Computed values

Calculations on InAlP₂ in P4̄m2 with rSCAN yield a calculated smallest direct gap of 2.117 eV. In the lab, In0.5Al0.5P (zincblende random alloy, F-43m) shows a smallest direct gap of 2.6 eV (film, low-temperature optical absorption).
With PET-OMAD-S (machine-learned potential), we obtain for Na2TaNbO6 in P4/m (+2% biaxial strain in the (001) plane) a volume per atom of 12.3 Å³/atom.
Calculations on Hf2PdCoSi4 in Pm (at 3 GPa) with GGA-PBEsol yield a calculated band-gap energy of 0.00 eV.
With DFT-LDA, we obtain for InPS₄ in I4̄ (+3% [100] uniaxial strain, lateral dimensions fixed) a m_e* of 0.45 mₑ.
Calculations on rock-salt ZrN in Fm-3m with GGA-PBEsol yield a D(E) averaged from about 0.2 eV below to about 0.2 eV above E_F of 0.327 states/eV per atom, a mean magnitude of the group velocity on the Fermi surface of 10.35 10⁵ m/s, a VRH Young's modulus of 406.9 GPa, a second-order elastic constant C12 of 108.6 GPa and a second-order elastic constant C44 of 123.2 GPa. Measurements on it find a Young's modulus of 510 GPa (fcc), a C12 of 88 GPa (295 K, neutron scattering) and a C44 of 138 GPa (295 K, neutron scattering).
With GFN1-xTB (tight binding), we obtain for Pb₃HgTe₄ in R3̄m a bulk modulus of 88 GPa.
With HSE06@PBE, we obtain for orthorhombic SnS in Pnma (+2.4% biaxial strain parallel to (100)) a calculated band-gap energy of 1.63 eV. When unstrained SnS (orthorhombic, Pnma) is measured, the band gap is 1.1 eV (approximate).
With PW91, we obtain for Ni₃Fe in R3̄m a net spin moment of 1.12 μB/atom. Experimentally, Ni3Fe (Cu3Au type, Pm-3m) has a saturation moment per atom of 1.2 μB (0 K, ordered state).